First-principles data

According to PET-OMAD-S (machine-learned potential), zinc-blende GeC (F-43m) (+2.4% uniaxial strain along [111]) (remark: without LO-TO splitting) has a top zone-centre optical mode of 651 cm⁻¹.
According to PBEsol, calcite-type zinc carbonate (remark: without LO-TO splitting) has a top zone-centre optical mode of 1405 cm⁻¹. When it is measured, the highest zone-centre phonon is 1408 cm⁻¹ (powder, Raman).
At the r2SCAN level, Hg₄Ni (No. 229) (pressure: 1.5 GPa) (remark: without LO-TO splitting) shows a top zone-centre optical mode of 220 cm⁻¹.
At the MACE-MPA-0 (machine-learned potential) level, Ag₂Mg (No. 63) (pressure: 4 GPa) (remark: without LO-TO splitting) shows a top zone-centre optical mode of 249 cm⁻¹.
At the r2SCAN level, SnTh₂ (No. 140) (remark: without LO-TO splitting) shows a top zone-centre optical mode of 159 cm⁻¹.
At the PBEsol level, Mg4SeTe3 (P-4m2) (+0.75% biaxial strain in the (100) plane) (remark: without LO-TO splitting) shows a top zone-centre optical mode of 289 cm⁻¹.
At the MACE-MPA-0 (machine-learned potential) level, Co₃Zr₃Ge₂Si (No. 174) (remark: without LO-TO splitting) shows a top zone-centre optical mode of 378 cm⁻¹.
At the PET-MAD-S 1.6+D3(BJ) (machine-learned potential) level, Zn₃HgSe₂Te₂ (No. 25) (uniaxial ε_[100] = +1.5%, ε⊥ = 0) (remark: without LO-TO splitting) shows a top zone-centre optical mode of 211 cm⁻¹.
According to PET-MAD-S 1.6 (machine-learned potential), FeLiP (No. 129) (uniaxial ε_[001] = +3%, ε⊥ = 0) (remark: without LO-TO splitting) has a top zone-centre optical mode of 402 cm⁻¹.
At the PET-MAD-S 1.6+D3(BJ) (machine-learned potential) level, Au₂K₂I₃Cl₃ (No. 42) (remark: without LO-TO splitting) shows a top zone-centre optical mode of 343 cm⁻¹.
According to MACE-MPA-0 (machine-learned potential), BiCu₂Cl (No. 160) (remark: without LO-TO splitting) has a top zone-centre optical mode of 230 cm⁻¹.
At the MACE-MPA-0 (machine-learned potential) level, Sn₂Pd₃Ag₃ (No. 187) (remark: without LO-TO splitting) shows a top zone-centre optical mode of 155 cm⁻¹.
According to LDA, B2 PtTi (remark: without LO-TO splitting) has a top zone-centre optical mode of 151 cm⁻¹.
According to MACE-MPA-0 (machine-learned potential), Ti₂PbCaO₆ (No. 107) (remark: without LO-TO splitting) has a top zone-centre optical mode of 785 cm⁻¹.
At the MACE-MPA-0 (machine-learned potential) level, SrSnO2 (R3m) (remark: without LO-TO splitting) shows a top zone-centre optical mode of 484 cm⁻¹.
According to PET-MAD-S 1.6 (machine-learned potential), AgLuAs₄O₁₂ (No. 2) (remark: without LO-TO splitting) has a top zone-centre optical mode of 956 cm⁻¹.
At the PBE level, WPt3 (I4/mmm) (remark: without LO-TO splitting) shows a top zone-centre optical mode of 175 cm⁻¹.
At the PBE+D3 level, a sheet of Sb2STe2 (+0.75% biaxial strain in its plane) (remark: without LO-TO splitting) shows a top zone-centre optical mode of 219 cm⁻¹.
According to SevenNet-0 (machine-learned potential), HfMgB₄ (No. 47) (remark: without LO-TO splitting) has a top zone-centre optical mode of 725 cm⁻¹.
At the LDA level, Mg3ZnO4 (P4/mmm) (-4.5% uniaxial strain along [001], other dimensions held) (remark: without LO-TO splitting) shows a top zone-centre optical mode of 695 cm⁻¹.
At the PBEsol level, TaRuCoAl (P4mm) (+1.5% biaxial strain in the (001) plane) (remark: without LO-TO splitting) shows a top zone-centre optical mode of 376 cm⁻¹.
According to PBE, a sheet of WPI (remark: without LO-TO splitting) has a top zone-centre optical mode of 302 cm⁻¹.
According to PBE+U, Cu2O (Pn-3m) (-3% uniaxial strain along [111]) (remark: without LO-TO splitting) has a top zone-centre optical mode of 593 cm⁻¹. In experiments on unstrained Cu2O (Pn-3m), the highest zone-centre phonon is 79 meV (Γ4- (Γ15-) mode).
At the PET-OMat-S (machine-learned potential) level, TaAs (tantalum arsenide) (No. 109) (+1.6% (001) biaxial strain) (remark: without LO-TO splitting) shows a top zone-centre optical mode of 244 cm⁻¹. When unstrained TaAs (non-centrosymmetric body-centred tetragonal, I41md) is measured, the highest zone-centre phonon is 260.9 cm⁻¹ (single crystal, 300 K, polarized Raman scattering).